Simulation summary

| crystal | symmetry | case | method | remark | result | measured |
|---|---|---|---|---|---|---|
| GaAlAsSb (010) surface | Pmm2 | t_film = 10.5 Å | mTASK | - | computed lowest direct bandgap 1.954 eV | - |
| ZrTiPt2Si2 | Pmc2_1 | - | HSE | doubtful: it includes the strain energy of another functional's geometry | E_form -1.23 eV per atom | - |
| Ag3Br4Cl | Cm | - | HSE | doubtful: it includes the strain energy of another functional's geometry | E_form -0.36 eV per atom | - |
| Ga4AlP3Sb2 | Cm | neutral gallium self-interstitial (Ga_i), 30-atom supercell | r²SCAN | - | displacement d_max of the most displaced host atom 0.223 Å | - |
| Ru3FeGa2 | P4/mmm | cadmium substituting for gallium (Cd_Ga), 1 in every 8 substituted | r²SCAN | - | substitution energy 1.97 eV | - |
| Sr3In3SnGe2H3 | R3 | - | r²SCAN | - | computed band gap E_g 0.76 eV | - |
| ordered Ta0.5Nb2.5W | I4/mmm | - | PET-MAD-S 1.6 (machine-learned potential) | - | B_0 137 GPa | - |
| SrScPd2Al | I-4m2 | tin substituting for aluminum (Sn_Al), 1 in every 5 substituted | r²SCAN | - | a 4.308 Å; unit-cell edge length c 11.86 Å; mean distance between the dopant and its 4 nearest neighbours 2.793 Å; change in cell volume per atom 1.141 % | - |
| β-molybdenum monoboride | - | - | r²SCAN | - | E_form -0.51 eV per atom | MoB (I41/amd): formation enthalpy = -103.9 kJ/mol (powder, 298 K) |
| silver | - | niobium substitutional (Nb_Ag), 1 in every 27 substituted | HSE | doubtful | electronic density of states near the Fermi level (within about 0.4 eV) 0.373 states/eV per atom | - |
| Ga3AlP3Sb | Pmm2 | neutral Al-on-Sb antisite, 32-atom cell | HSE | - | computed largest eigenvalue gap in the neighborhood of the Fermi level 0.488 eV; computed E_LUMO − E_HOMO 0.000 eV; highest spin magnetic moment among all atomic sites 0.000 Bohr magnetons | - |
| Ti4Mo3 | R-3m | (0001) surface, 12.8 Å film | r²SCAN | - | surface energy 2.80 J/m² | - |